formula & space group & system & functional & remark & result & lab value \\
\hline
monoclinic Cu3TlS2 & No. 12 & - & r²SCAN's bands fitted to HSE06's (with spin-orbit coupling) & - & bandgap of the input band structure (HSE06 with SOC) 1.00 eV & - \\
Ni4Bi3 & Cmcm & (111) surface, no spin & r²SCAN+rVV10 & - & surface energy per unit area 0.89 J m-2 & - \\
rhombohedral Be5PoTe4 & No. 160 & - & r²SCAN+rVV10 & - & crystallographic density D_x 5.55 g/cc; ΔE vs. competing phases 4 meV/atom; cohesive energy per atom 3.58 eV per atom & - \\
hexagonal TaScB4 (10-13) surface & No. 191 & - & DFT (r2SCAN) & - & workfunction 3.95 eV & - \\
tetragonal IrPt2O6 & No. 136 & - & DFT (r2SCAN) & - & theoretical E_g 0.00 eV & - \\
monoclinic zinc tungstate & No. 13 & - & hybrid DFT (HSE06) & - & BTE-calculated a-axis lattice thermal conductivity κ_L at T = 300 K at the HSE06 level 3.55 W m-1 K-1; κ_ph,b (300 K, HSE06 BTE) 1.94 W m-1 K-1; c-axis κ_l at T = 300 K obtained by solving the BTE at the HSE06 level 5.44 W m-1 K-1; phonon MFP at 50% of cumulative κ_L at 300 K from the HSE06 Boltzmann transport equation 8.1 nm; orientation-averaged phonon thermal conductivity at 300 K excluding phonon-isotope scattering (BTE with the HSE06 hybrid functional) 3.67 W m-1 K-1; fraction of the scattering of heat-carrying phonons arising from four-phonon (4ph) processes in an HSE06 Boltzmann transport calculation at 300 K 11.3 % & thermal conductivity = 4.76 W/(m K) (along a, 300 K, steady-state longitudinal heat flow), thermal conductivity = 4.54 W/(m K) (along c, 300 K, steady-state longitudinal heat flow) \\
trigonal MoTiTeSeS2 & No. 164 & temperature: 300, bands: hse06, doping: 20 & Boltzmann transport at a constant relaxation time (r²SCAN's bands fitted to HSE06's, with spin-orbit coupling) & - & n-type Seebeck coefficient S (CRTA, n = 10²⁰ cm⁻³, T = 300 K) -170 μV/K; conductivity effective mass at an electron concentration of 10²⁰ cm⁻³ and 300 K 0.78 m_0; N_v*K* for electrons (n = 10²⁰ cm⁻³, T = 300 K) 3.3; n-type PF_max (300 K, τ = 10 fs) 11.2 μW/(cm K²); (S²σ)_max for electron doping along the highest-PF axis (CRTA, τ = 10 fs, T = 300 K) 16.9 μW/(cm K²); peak σS² along the most favorable axis relative to σS² along the least favorable axis at equal n-type doping (300 K) 1000 & - \\
rhombohedral Hf2ZnCdN4 & No. 160 & - & r²SCAN+rVV10 & - & net magnetic moment μ 0.00 μB per atom & - \\
rhombohedral Ca2Sr2Li2Ge2Te4Se3 & No. 166 & - & r²SCAN+rVV10 & - & lowest optical phonon frequency ω_opt(Γ) 28 1/cm; ω_max(Γ) with LO–TO splitting 345 1/cm; mean infrared-active phonon frequency 50 1/cm & - \\
tetragonal AlInSb2 & No. 122 & - & DD-RSH-CAM with spin-orbit coupling & - & theoretical smallest vertical gap relative to the band gap E_g, both from DD-RSH-CAM 0.00 eV & - \\
cubic AuSrBaAs & No. 216 & - & r²SCAN+rVV10 & - & crystallographic density D_x 7.08 g/cc; ΔE vs. competing phases 44 meV/atom; cohesive energy per atom 3.86 eV per atom & - \\
hexagonal Sc2TeS & No. 194 & - & DFT (r2SCAN) & - & bulk modulus 87 GPa & - \\
orthorhombic Cu2CaO4 & No. 57 & temperature: 300, grain: 50 & Boltzmann equation in r²SCAN+U & - & average lattice thermal conductivity at 300 K from the Boltzmann transport equation with r2SCAN+U 9.18 W m-1 K-1; lowest directional κ_L at 300 K (r2SCAN+U, phonon BTE) 6.42 W m-1 K-1; ratio of maximum to minimum directional lattice thermal conductivity at 300 K from the Boltzmann transport equation with r2SCAN+U 2.08; mean phonon Γ/ω at 300 K (r2SCAN+U BTE) 1.11 %; proportion of κ_lat due to intermode phonon tunnelling at 300 K (Boltzmann transport, r²SCAN+U) 4.81 %; orientationally averaged lattice contribution to the thermal conductivity for a crystallite size of 50 nm at 300 K (DFT+U, r2SCAN functional) 5.2 W m-1 K-1 & - \\
orthorhombic Sn2HfS4 (001) surface & No. 62 & - & DFT (r2SCAN) & - & surface energy per unit area 0.17 J m-2 & - \\
rhombohedral PdAg2O3 & No. 155 & temperature: 900, bands: hse06 & Boltzmann transport with scattering in proportion to the density of states (r²SCAN's bands fitted to HSE06's, with spin-orbit coupling) & - & undoped Seebeck coefficient at 900 K (scattering rate proportional to the DOS) -501 μV/K & - \\
alpha-LaS2 & P21/c & - & hybrid DFT (HSE06) & - & theoretical E_g 1.27 eV & - \\
monoclinic silver zinc tin sulfide & No. 7 & - & r²SCAN+rVV10 & - & crystallographic density D_x 4.84 g/cc; ΔE vs. competing phases 10 meV/atom; cohesive energy per atom 3.46 eV per atom & Ag2ZnSnS4 (pirquitasite, I-4): density = 4.822 g/cm³ (X-ray density, natural mineral) \\
hexagonal BaGaBO3F2 & No. 176 & - & r²SCAN+rVV10 & - & net magnetic moment μ 0.00 μB per atom & - \\
Cu5AgBe4 & P4/m & spin-orbit: if heavy & anisotropic Eliashberg theory in r²SCAN & - & anisotropic Eliashberg T_c (r2SCAN, with any spin-orbit correction) 0.2 K & - \\
orthorhombic Ni2FeMnB4 (110) surface & No. 25 & - & DFT (r2SCAN) & - & surface energy per unit area 2.05 J m-2 & - \\
triclinic NiAg2TeO5 & No. 2 & temperature: 300 & Boltzmann equation in PET-OMat, on a structure that the potential relaxed and DFT didn't & - & MLIP-BTE fraction of phonon thermal conductivity arising from intermode tunneling at 300 K 36.23 %; four-phonon scattering fraction for heat-carrying phonons at 300 K (BTE, MLIP) 13.9 %; MLIP-BTE mean free path Λ_50 at 50% thermal conductivity accumulation at 300 K 1.7 nm; BTE-calculated a-axis lattice thermal conductivity κ_L at T = 300 K using a machine learning potential (MLP) 0.79 W m-1 K-1; κ_L along b at 300 K (BTE, MLIP) 0.83 W m-1 K-1; lattice thermal conductivity κ_L in the c direction at 300 K from the phonon BTE with a machine learning interatomic potential 0.66 W m-1 K-1 & - \\
zircon-type ZrSiO4 & - & - & DFT (PBEsol) & - & bulk modulus 220 GPa & bulk modulus = 224.5 GPa (single crystal, isothermal) \\
Tl2CuCdScTe4 & Cm & - & phonons at Γ and the response to a field (r²SCAN) & - & zero-frequency dielectric constant ε(0) given to AMSET 28.0; effective POP energy 12 meV & - \\
orthorhombic BeZn2O3 & No. 36 & temperature: 300 & DFT (r2SCAN) & - & lattice thermal conductivity along the most conductive direction at 300 K (BTE, r2SCAN) 21.87 W m-1 K-1; r2SCAN-BTE orientationally averaged lattice thermal conductivity at 300 K in the isotopically pure limit 21.73 W m-1 K-1; r2SCAN BTE 4ph share of heat-carrying phonon scattering at T = 300 K 5.2 %; κ-weighted median phonon MFP (r2SCAN, BTE, 300 K) 164.7 nm; κ_L along a at 300 K (BTE, r2SCAN) 18.58 W m-1 K-1; r2SCAN lattice thermal conductivity κ_L in the b direction at 300 K from the phonon Boltzmann equation 20.95 W m-1 K-1 & - \\
rhombohedral Pa7LaO19 & No. 160 & - & DFT (r2SCAN) & - & G 69 GPa; Young modulus 184 GPa & - \\
trigonal AlGaZn & No. 156 & - & anisotropic Eliashberg theory in r²SCAN & - & anisotropic Eliashberg T_c (r2SCAN) 4.0 K & - \\
α-titanium silicocarbide & - & - & DFT (r2SCAN) & - & intrinsic (phonon-limited) resistivity along the easy transport direction at 300 K 17.36 μΩ-cm; ρ_max/ρ_min over crystal directions 1.34; ρ_ph(77 K) from Ziman's formula with r2SCAN 1.69 μΩ-cm; temperature coefficient of the phonon-limited resistivity at 300 K in r2SCAN 0.440 % per K; Drude relaxation time at 300 K (r2SCAN) 14.1 fs; r2SCAN plasma frequency 4.28 eV & - \\
tetragonal BST50 & No. 123 & - & r²SCAN with the gap of HSE06, with independent particles & - & k_film(532 nm) 0.00; refractive index n of the film at 532 nm 2.39 & - \\
ZnAl2GeN4 & I-4 & (112) surface & DFT (r2SCAN) & may be polar & surface energy per unit area 2.84 J m-2 & - \\
triclinic CoFe2As2P4 & No. 2 & gap: G0W0, wavelength: 248, thickness: 500 & G0W0@r²SCAN & - & theoretical G₀W₀ quasiparticle gap to which the spectrum is aligned 0.66 eV & - \\
monoclinic GeTe2O8 & No. 9 & wavelength: 266, thickness: 1200, diameter: 40, bias: 3, gap: HSE06, bands: semilocal & a photodiode's simulation (drift-diffusion, with HSE06's gap and AMSET on r²SCAN's bands) & - & photodiode cut-off frequency 8.76 GHz; QE (λ = 266 nm) 100 %; bandwidth × quantum efficiency 8.76 GHz; photocurrent density at saturation 843.9 A/cm² & - \\
orthorhombic Nb16Ca12Ba3RbO48 & No. 47 & - & DFT (r2SCAN) & - & bulk modulus 185 GPa & - \\